DFT results

[GGA-PBEsol] NiH (Fm-3m): Fermi velocity averaged over the Fermi surface = 4.326 10⁵ m/s, modulus of rigidity (Hill average) = 78.41 GPa, Hill Young's modulus E_H = 210.9 GPa, stiffness matrix element C11 = 320.7 GPa, stiffness matrix element C12 = 178.9 GPa, stiffness matrix element C44 = 83.87 GPa
[MACE-MPA-0 (machine-learned potential)] VMnO4 (Cmcm), uniaxially strained by +3% along [100] (remark: doubtful: it relaxed to a cell whose proportions differ from the given one's by over 8%): E_strained − E_unstrained = 4.739 meV per atom, σ (uniaxial, tension positive) = 4.069 GPa
[TPSS] Ga3InAs3Sb (Amm2), shear strain of +3% between the [010] and [100] directions: theoretical bandgap = 0.00 eV
[GGA-PBE] TbMn4Ni (P-62m): V/N = 15.8 Å³/atom
[LDA] VTaTi2Si4 (Pmm2): near-Fermi-level density of states (DOS, window half-width ≈ 0.2 eV) = 0.538 states/eV per atom
[WC] In6SbBi5 (Pmm2), +2% biaxial strain in the (001) plane, other dimensions held (remark: doubtful): near-Fermi-level density of states (DOS, window half-width ≈ 0.4 eV) = 0.336 states/eV per atom
[PET-MAD-S 1.6 (machine-learned potential)] BiReO4 (Cmcm), uniaxially strained by -3% along [001]: V/N = 13.0 Å³/atom; vs measured: unstrained BiReO4 (Cmcm): volume = 13.20 Å³/atom (diffraction)
[GGA-PBEsol] K2CdHgBr6 (P4/mmm), at 4.5 GPa: V/N = 29.3 Å³/atom
[r²SCAN] Tl3B2Ta2NbO12 (Amm2): reciprocal of the direction-averaged inverse hole effective mass = 1.057 m_e
[GGA-PBEsol] NaSb (P4/mmm): V/N = 25.2 Å³/atom; vs measured: NaSb (P21/c): volume = 29.80 Å³/atom (diffraction)
[GGA-PBE] TiZrBa2O6 (P4/mmm), +2.4% biaxial strain in (001), no Poisson relaxation: theoretical bandgap = 2.08 eV; vs measured: unstrained TiZrBa2O6 (alloy, Pm-3m): band gap = 3.3 eV (diffuse reflectance)
[r²SCAN] manganite (HMnO2), external pressure of 4 GPa: effective mass of electrons = 1.52 m_e
[PBE0@PBE] gamma-Li3AsO4, (001) in-plane biaxial strain of -1.5%: theoretical bandgap = 6.88 eV
[MACE-MPA-0+D3(BJ) (machine-learned potential)] 57R-SiC: ΔH_f = -0.32 eV atom⁻¹; vs measured: SiC (F-43m): formation enthalpy = -73.1 kJ/mol (give or take 0.033, at 298 K)
[PET-MAD-S 1.6 (machine-learned potential)] HfTaTi2Si4 (Pmmm): V/N = 15.5 Å³/atom
[r²SCAN] ZnIn5 (R32), +0.5% biaxial strain in the (0001) plane (remark: doubtful): E_strained − E_unstrained = 0.122 meV per atom
[LDA] Ga3Y (Pm-3m): Poisson's ratio from the Hill-averaged bulk and shear moduli = 0.263, isotropic aggregate V_P = 4.550 km s⁻¹, transverse elastic wave velocity in the polycrystal = 2.580 km s⁻¹, θ_D from the mean sound velocity = 325.3 K
[r²SCAN] PtK2Si2 (P-3m1): calculated density = 2.937 g/cm3, mean distance to the closest neighbouring atom = 2.646 angstrom, length of lattice vector a = 5.706 angstrom, c = 6.608 angstrom, mean bond length between the K site and its 6 nearest neighbours = 3.495 angstrom
[PET-OMat-S (machine-learned potential)] Ti2SrCaO6 (Pmm2), (001) in-plane biaxial strain of -1%: E_strained − E_unstrained = 1.183 meV per atom, average in-plane normal stress (+ tensile, − compressive) = -1.241 GPa
[PBE+D3(BJ)] ceria (CeO2) (Fm-3m), uniaxially strained by -2% along [110]: E_strained − E_unstrained = 2.878 meV per atom, σ (uniaxial, tension positive) = -3.506 GPa
[GGA-PBE] TiHfSr2O6 (Fm-3m), uniaxially strained by -2.4% along [001]: E_strained − E_unstrained = 7.623 meV per atom, σ (uniaxial, tension positive) = -7.787 GPa
[PET-MAD-S 1.6 (machine-learned potential)] Ga3N2As (Imm2): θ_D from the mean sound velocity = 467.8 K
[PET-MAD-S 1.6 (machine-learned potential)] Al2PAs (P-4m2): stiffness matrix element C44 = 57.23 GPa, Poisson's ratio from the Hill-averaged bulk and shear moduli = 0.252, empirical Vickers hardness estimate = 6.589 GPa, isotropic aggregate V_P = 6.555 km s⁻¹, transverse elastic wave velocity in the polycrystal = 3.777 km s⁻¹, θ_D from the mean sound velocity = 447.7 K
[Stillinger-Weber (force field)] CdHg3S4 (P3m1) (remark: without LO-TO splitting): maximum zone-center phonon frequency (no LO-TO splitting) = 368 cm-1
[r2SCANh] ZrHf2SiO8 (Amm2), using the Hf2ZrTiO8 cell parameters: theoretical smallest direct gap = 4.723 eV
[LDA] CdPbTe2 (P3m1), external pressure of 0.5 GPa: volume change = -1.461 %
[EAM (force field)] Fe5Pt (Cmmm): lowest q = 0 optical phonon frequency ν_opt (minus sign if imaginary) = 107.4 cm-1
[PET-OMat-S (machine-learned potential)] SnPb4Se5 (I4/mmm), (001) in-plane biaxial strain of -1.5%: E_strained − E_unstrained = 5.209 meV per atom, average in-plane normal stress (+ tensile, − compressive) = -1.983 GPa
[GGA-PBE] InScLu2N4 (R3m): reciprocal of the direction-averaged inverse hole effective mass = 0.413 m_e
[GGA-PBE] TiGeO4 (Pmmm), uniaxially strained by +1% along [100]: reciprocal of the direction-averaged inverse hole effective mass = 1.734 m_e, E_strained − E_unstrained = 1.132 meV per atom, σ (uniaxial, tension positive) = 3.648 GPa
[r²SCAN] CdAg2Mg (Fm-3m): near-Fermi-level density of states (DOS, window half-width ≈ 0.2 eV) = 0.254 states/eV per atom, Fermi velocity averaged over the Fermi surface = 14.30 10⁵ m/s
[GGA-PBEsol] Ga4PAs3 (Amm2), (001) in-plane biaxial strain of +1.5%: reciprocal of the direction-averaged inverse hole effective mass = 0.082 m_e, E_strained − E_unstrained = 3.611 meV per atom, average in-plane normal stress (+ tensile, − compressive) = 1.721 GPa